Simulation summary

PET-MAD-S 1.6 (machine-learned potential) run on NbTa2CN2 [Amm2, #38] finished: ΔH_f = -1.02 eV atom⁻¹
SevenNet-0 (machine-learned potential) run on Sn3CdO4 [Amm2, #38], nanosheet, thickness 1 layer (remark: doubtful: it includes the strain energy of another functional's geometry) finished: ΔH_f = -1.18 eV atom⁻¹
PBEsol run on Co2BaAs2 [I4/mmm, #139], (101) surface plane, 11.1 Å thin film finished: WF = 4.08 eV
LDA run on ordered Sn0.125Si0.875 [P3m1, #156] finished: mean density of states in a window of roughly ±0.4 eV centred on E_F = 0.087 states/eV per atom
PBEsol run on GeSi2N4 [Pm, #6] finished: unit-cell parameter a = 7.760 Å, lattice parameter b = 2.968 Å, unit-cell parameter c = 7.769 Å, ρ_calc = 3.953 g/cm³, avg. NN distance r_NN = 1.755 Å, conventional unit-cell parameter β = 119.8 degrees
PBE run on filled skutterudite Fe4SrSb12 (remark: doubtful) finished: mean density of states in a window of roughly ±0.4 eV centred on E_F = 0.523 states/eV per atom, spin polarization near E_F = -63.75 %
r2SCAN run on HgPt2Fe [P4/mmm, #123], (110) surface plane, 6.1 Å thin film (remark: doubtful: it includes the strain energy of another functional's geometry) finished: specific surface energy = 1.51 J/m2
PBEsol run on Nb2TaN3 [P-62m, #189] finished: mean density of states in a window of roughly ±0.4 eV centred on E_F = 0.105 states/eV per atom
r2SCAN run on PdIrGe [P4/nmm, #129], substitutional Pb impurity at the Ge site (Pb_Ge), 1 out of 8 finished: mean density of states in a window of roughly ±0.4 eV centred on E_F = 0.638 states/eV per atom
RPBE run on C15 Ir2Ca finished: mean density of states in a window of roughly ±0.4 eV centred on E_F = 0.874 states/eV per atom
PBE run on GeSn3PO7 [P1, #1], short dopant–dopant distance finished: defect–defect interaction energy (negative if attractive) = -2.183 eV
revPBE run on ordered GaP0.5As0.5 [P3m1, #156], (11-20) surface plane, 5.9 Å thin film finished: computed bandgap energy = 1.04 eV [experiment: bulk GaP0.5As0.5 (alloy, F-43m): band gap 2.0 eV (300 K)]
SevenNet-0 (machine-learned potential) run on tetragonal Ni2BaAs2 [I4/mmm, #139] finished: atomic volume = 20.4 Å^3/atom
PBEsol run on ordered ZnS0.4Te0.6 [R3m, #160] finished: ΔH_f = -0.50 eV atom⁻¹
HSE06 run on NiSrO2 [Cmcm, #63] finished: maximum spin magnetic moment on a single atom = 0.001 μB
LDA+U run on ordered Hf0.25Ti0.75O2 [C222, #21], substitutional vanadium impurity at the Ti site (site 2 of 2), 1 out of 9 finished: net spin magnetisation per cell = 1.001 μB, maximum spin magnetic moment on a single atom = 0.963 μB